compound & space group & system & functional & calculated band gap Eg [eV] & lab value \\
\hline
orthorhombic TeSeO6 & Pnn2 & - & TPSSh & 2.42 & - \\
rhombohedral FrOsF6 & R-3m & -2% biaxial strain in the (10-10) plane & r²SCANh & 3.30 & - \\
tetragonal Ru2GaAl & P4/mmm & on the lattice of Co2GaAl & revTPSS & 0.00 & - \\
Hf2NiS4 & Cm & - & r²SCAN+rVV10 & 0.24 & - \\
tetragonal PdAuIn2 & P4/mmm & at 5 GPa & DFT-r2SCAN & 0.00 & - \\
orthorhombic SnO2 (tin dioxide) & Pbca & - & DFT-HSE06 & 3.10 & SnO2 (rutile, P42/mnm): band gap = 3.7 eV \\
rock-salt ZrN & Fm-3m & -2.4% biaxial strain in the (111) plane & DFT-r2SCAN & 0.00 & unstrained ZrN (Fm-3m): band gap = 0 eV (a metal, no gap) \\
V4CrMo3 & Fmmm & - & DFT-HSE06 & 0.00 & - \\
orthorhombic AgAl & Cmcm & - & DFT-HSE06 & 0.00 & - \\
CaRhSn & P4/nmm & - & DFT-HSE06 & 0.00 & - \\
Pb2HgO2I2 & C2/m & - & GW (G0W0 from r²SCAN) & 2.94 & - \\
NiAl & Amm2 & - & DFT-HSE06 & 0.00 & NiAl (CsCl structure, Pm-3m): band gap = 0 eV (metallic, no gap) \\